BN (space group F-43m) | SCAN | computed minimum direct band gap 9.52 eV; vs measured: BN (hexagonal (layered), P63/mmc): smallest direct gap = 6.42 eV (film, 300 K, photocurrent excitation spectroscopy)
EuGa2Se4 (space group Fddd) | HSE06+D3 | computed minimum direct band gap 2.05 eV
La4FeSb2Se10 (space group Pbcm) | HSE | computed minimum direct band gap 1.84 eV
orthorhombic BaBr2 (space group Pnma), on the r2SCAN+rVV10 structure | DD-RSH-CAM with spin-orbit coupling | computed minimum direct band gap 6.48 eV
Na2Zn3(SeO3)4 (space group C2/c), using the r²SCAN-relaxed structure | HSE | computed minimum direct band gap 5.25 eV
Ba3P3O10Cl (space group Pca2_1) | HSE | computed minimum direct band gap 7.02 eV
Ce3Ga3Ge2O10S3 (space group P-62c), on the r2SCAN structure | r²SCAN0 | computed minimum direct band gap 4.46 eV
LiSrAl3N4 (space group P-1), on the r2SCAN structure | QSGW with the vertex | computed minimum direct band gap 5.83 eV
paraelectric SbSI | BEEF-vdW | computed minimum direct band gap 1.85 eV; vs measured: smallest direct gap = 1.88 eV (paraelectric, along c, 298 K, E parallel to c, absorption edge)
B2 TlCl | r²SCANh | computed minimum direct band gap 3.02 eV; vs measured: smallest direct gap = 3.42 eV
Er2CdS4 (space group Fd-3m) | BLYP (remark: 4f levels left out) | computed minimum direct band gap 1.15 eV; vs measured: band gap = 1.8 eV (spinel)
RbPb2Br5 (space group I4/mcm), on the r2SCAN+rVV10 structure | G0W0 from PBE | computed minimum direct band gap 4.66 eV; vs measured: optical gap = 3.36 eV (tetragonal (NH4)Pb2Br5 type, powder, 300 K, diffuse reflectance UV-Vis)
γ-AgI | r²SCAN0 | computed minimum direct band gap 3.45 eV; vs measured: band gap = 2.8 eV (zincblende)
ZrCl3 (space group P6_3/mcm) | B3LYP (remark: it relaxed far from the starting structure) | computed minimum direct band gap 1.57 eV
alpha-Mg3Sb2, based on the r²SCAN-rVV10 crystal structure | DD-r²SCANH with spin-orbit coupling | computed minimum direct band gap 2.03 eV
lead chlorapatite (Pb5(PO4)3Cl) | PBE0 | computed minimum direct band gap 5.58 eV
γ-InSe (space group R3m) | r²SCAN0 | computed minimum direct band gap 2.11 eV; vs measured: smallest direct gap = 1.35 eV (rhombohedral)
half-Heusler ErPdBi | PBE0 (remark: 4f levels left out) | computed minimum direct band gap 0.58 eV
alpha-BaZn2As2 | HSEsol | computed minimum direct band gap 0.68 eV
CsLu7Se11 (space group Cmce) | HSEsol | computed minimum direct band gap 2.31 eV
TlTaS3 (space group Pnma), on the r2SCAN structure | DD-r²SCANH with spin-orbit coupling | computed minimum direct band gap 1.24 eV; vs measured: optical gap = 0.78 eV (at an unstated temperature)
B1 RbI, based on the r²SCAN-rVV10 crystal structure | TASK | computed minimum direct band gap 7.06 eV; vs measured: band gap = 6.1 eV (rocksalt)
LiOH (space group P4/nmm) | BEEF-vdW | computed minimum direct band gap 4.15 eV
rock-salt EuS (space group Fm-3m) | r²SCAN0 | computed minimum direct band gap 1.97 eV
SrMgSnSe4 (space group Fdd2), based on the r²SCAN-rVV10 crystal structure | PBE0 | computed minimum direct band gap 3.51 eV
lacunar spinel GaNb4S8 | r²SCAN0 | computed minimum direct band gap 2.17 eV
KAg2SbS3 (space group P-1), on the r2SCAN structure | CAM-B3LYP | computed minimum direct band gap 5.30 eV
kesterite-type Cu2ZnSnS4, using the r²SCAN-relaxed structure | HSE06 with spin-orbit coupling | computed minimum direct band gap 1.31 eV
rock-salt PbTe (space group Fm-3m), on the r2SCAN+rVV10 structure | G0W0 from r²SCAN | computed minimum direct band gap 1.25 eV; vs measured: smallest direct gap = 0.32 eV (rocksalt, 300 K, direct)
TiCl4 (space group P2_1/c) | PBE0 | computed minimum direct band gap 5.77 eV
NbSbO4 (space group Pna2_1) | HSE06, corrected for spin-orbit coupling | computed minimum direct band gap 3.87 eV; vs measured: band gap = 3.1 eV (powder)
Na2Be4(B2O5)(BO3)2 (space group P1) | HSE | computed minimum direct band gap 6.83 eV